How well do first-principles methods describe ZrSe2Cl12 (Fdd2)?

Volume. Calculations give 26.39 Å³/atom with r²SCAN+rVV10. Measurements give 27.26 Å³/atom (diffraction).